Simulation summary

Q: What does r2SCAN give for WOI2Br(20-1) surface (space group C2/m)?
A: The γ_surf is 0.03 J m-2.

Task: estimate the Boltzmann equation in the hybrid HSE06, with Hg's mass set to 112.4 result for Hg3BeS4 (space group I-42m) (temperature: 300, mass of: Hg, mass: 112.4).
Answer: ⟨κ_l⟩ (300 K, BTE, HSE06, one element assigned a different mass) 1.52 W/m·K, phonon thermal conductivity κ_ph in the best heat-conducting direction at room temperature from HSE06 Boltzmann transport, with the mass of one atomic species altered 1.56 W/m·K, lowest directional κ_L at room temperature from the HSE06 phonon Boltzmann transport equation with one element's mass modified 1.44 W/m·K, κ_L,max/κ_L,min at room temperature (HSE06 phonon BTE, mass of one element altered) 1.09, isotopically pure κ_lat at room temperature (orientational average, phonon BTE, HSE06, mass substitution on one element) 1.52 W/m·K and average fractional linewidth Γ/ω at room temperature from the HSE06 phonon BTE with a fictitious mass for one atomic species 5.04 %

Task: estimate the r2SCAN, with independent particles result for TaMn2Pd9 (space group I4/mmm).
Answer: k (film, λ = 365 nm) 3.41 and real part of the film's complex refractive index at 365 nm 2.38

Q: What does r2SCAN give for WAl4 (space group Cmmm) (remark: the magnetic order is undecided)?
A: The maximum on-site magnetic moment is 0.41 Bohr magnetons, the μ_0M_s is 0.10 T, the magnitude of the spin polarisation of the Fermi-level density of states is 14 % and the E(lowest non-FM order) − E(FM) is 1 meV per magnetic atom.

Task: estimate the r2SCAN result for antiperovskite La3InO (space group Pm-3m).
Answer: line resistivity at 8 nm linewidth and 300 K (square cross-section, r2SCAN with any spin-orbit coupling correction) 40.0 μΩ-cm, τ_Drude (300 K, r2SCAN, SOC-corrected where applicable) 13.0 fs, phonon-limited resistivity at 77 K from the Ziman formula (r2SCAN, including any spin-orbit correction) 4.82 μΩ-cm, plasma frequency ω_p (r²SCAN, with any spin-orbit correction) 3.75 eV, (1/ρ)(dρ/dT) of the phonon-limited resistivity at room temperature in r2SCAN with any SOC correction 0.359 % per K and ρ_max/ρ_min over directions (r2SCAN, SOC-corrected where applicable) 1.00

Task: estimate the r2SCAN result for ZrGa2 (space group Cmmm).
Answer: ρ 7.21 g cm⁻³, ΔE vs. competing phases 26 meV atom⁻¹, E_coh 4.41 eV per atom and total DOS at the Fermi energy 0.31 per eV per atom

Q: What does r2SCAN give for Mn3CoSi (space group P213)?
A: The ρ is 6.76 g cm⁻³, the ΔE vs. competing phases is 42 meV atom⁻¹, the E_coh is 4.10 eV per atom and the total DOS at the Fermi energy is 0.50 per eV per atom.

Q: What does r2SCAN+rVV10 give for Sn3Te4 (space group Pm-3m)?
A: The atomic volume is 32.6 Å³ per atom.

Q: What does r2SCAN+rVV10 give for stannite Cu2CdSiTe4 (space group I-42m)?
A: The highest Γ-point phonon frequency without LO–TO splitting is 355 cm⁻¹, the position of the strongest IR band is 322 cm⁻¹, the fraction of the total IR intensity in the strongest line is 39 %, the IR intensity of the strongest mode is 365 km/mol per formula unit and the summed intensity of all IR-active modes per unit volume is 4.22 km/mol per Å³.

Q: What does r2SCAN give for Zn2Si2AsP3 (space group C2)?
A: The G-modulus is 57 GPa and the Young's modulus is 141 GPa.

Task: estimate the r2SCAN result for the (100) surface of HfAl (space group P4/mmm).
Answer: E_vac − E_F 4.27 eV

Q: What does r2SCAN give for Sr4Cu2O7(100) surface (space group P21/c)?
A: The ionization energy is 3.52 eV.

Q: What does r2SCAN give for LiCu2Si(111) surface (space group Fm-3m)?
A: The E_vac − E_F is 3.20 eV.

Q: What does r2SCAN give for Ti2CAs (space group P63/mmc)?
A: The line resistivity at 8 nm linewidth and 300 K (square cross-section, r2SCAN with any spin-orbit coupling correction) is 38.6 μΩ-cm, the τ_Drude (300 K, r2SCAN, SOC-corrected where applicable) is 7.2 fs, the phonon-limited resistivity at 77 K from the Ziman formula (r2SCAN, including any spin-orbit correction) is 3.46 μΩ-cm, the plasma frequency ω_p (r²SCAN, with any spin-orbit correction) is 4.13 eV, the (1/ρ)(dρ/dT) of the phonon-limited resistivity at room temperature in r2SCAN with any SOC correction is 0.424 % per K and the resistivity anisotropy ρ_max/ρ_min is 1.56.

Task: estimate the HSE06 result for Ag2MnSiSe4 (space group Pc).
Answer: calculated energy band gap 2.24 eV

Q: What does anisotropic Eliashberg theory in PBEsol give for Y3HgTe2 (space group Immm)?
A: The T_c (aniso. Eliashberg) is 0.0 K.

Q: What does HSE06 give for Rb3FeO3 (space group C2/m)?
A: The calculated energy band gap is 3.53 eV.

Q: What does r2SCAN give for Tm3Cu4Si4 (space group Immm)?
A: The G-modulus is 88 GPa and the Young's modulus is 213 GPa.

Task: estimate the r2SCAN result for Pd5B(12-1) surface (space group P21/c).
Answer: γ_surf 1.69 J m-2

Q: What does r2SCAN+U give for cubic perovskite LaCuO3?
A: The net spin moment is 0.00 μB/atom.

Q: What does r2SCAN+rVV10 give for HgZnSe2 (space group I-42d)?
A: The ρ is 6.92 g cm⁻³, the ΔE vs. competing phases is 17 meV atom⁻¹ and the E_coh is 2.48 eV per atom.

Q: What does r2SCAN give for Ca2RuIrO6 (space group C2/m)?
A: The TDDFT absorption depth at 30.4 nm is 11.7 nm, the TDDFT absorption depth at 58.4 nm is 7.5 nm, the 30.4 nm reflectivity calculated with time-dependent DFT is 3.82 % and the 58.4 nm reflectivity calculated with time-dependent DFT is 8.6 %.

Q: What does r2SCAN+rVV10 give for Mn2FeO5 (space group Cmcm) (remark: without scattering by electrons or spins; metallic, and in good metals electrons carry most of the heat; the lattice part leaves out scattering by electrons, so may be too high)?
A: The phononic thermal conductivity κ_ph parallel to the crystallographic a axis at room temperature from the BTE at the r2SCAN level is 3.84 W/m·K, the b-axis κ_l at room temperature obtained by solving the BTE with the r²SCAN functional is 3.03 W/m·K, the lattice thermal conductivity along the c axis at room temperature (BTE, r2SCAN) is 5.21 W/m·K, the κ_L (avg., isotopically pure, 300 K, r2SCAN-BTE) is 4.03 W/m·K and the lattice contribution to the thermal conductivity at room temperature, maximized over direction (Boltzmann equation, r2SCAN functional) is 5.21 W/m·K.

Q: What does r2SCAN+rVV10 give for La2CoGaO6 (space group R-3)?
A: The net spin moment is 0.00 μB/atom.

In experiments on Cu2MgSiS4 (Pmn21), the volume is 18.83 Å³/atom (293 K, diffraction).
Task: estimate the r2SCAN result for Cu2MgSiS4 (space group I-42m).
Answer: atomic volume 18.6 Å³ per atom

Q: What does r2SCAN+rVV10 give for Sb2TeI (space group R-3m)?
A: The G-modulus is 13 GPa and the Young's modulus is 34 GPa.

Task: estimate the HSE06 result for Ag2CdSnSe3S (space group Pc).
Answer: calculated energy band gap 1.16 eV

Q: What does r2SCANh give for Ta3O8 (space group Pmma)?
A: The ρ is 7.59 g cm⁻³ and the ΔE vs. competing phases is 118 meV atom⁻¹.

Q: What does r2SCAN+rVV10 give for LaCu2Sb2(131) surface (space group Cmcm)?
A: The γ_surf is 0.97 J m-2.

Q: What does r2SCAN0 give for potassium hexafluorohafnate (K2HfF6) (space group C2/c) (remark: without LO-TO splitting)?
A: The highest optical phonon frequency at Γ is 563 cm⁻¹.

Task: estimate the Boltzmann equation in PBEsol result for YCrB4 (space group Pbam) (temperature: 300) (remark: without scattering by spins).
Answer: average lattice thermal conductivity at room temperature from the Boltzmann transport equation (PBEsol) 57.01 W/m·K, phonon thermal conductivity κ_ph in the direction where it is lowest, from the Boltzmann equation with the PBEsol functional at room temperature 53.88 W/m·K and max/min anisotropy ratio of κ_lat at room temperature from Boltzmann transport calculations using the PBEsol functional 1.10

Q: What does r2SCAN give for BaRh2Ga2 (space group I4/mmm)?
A: The net spin moment is 0.00 μB/atom.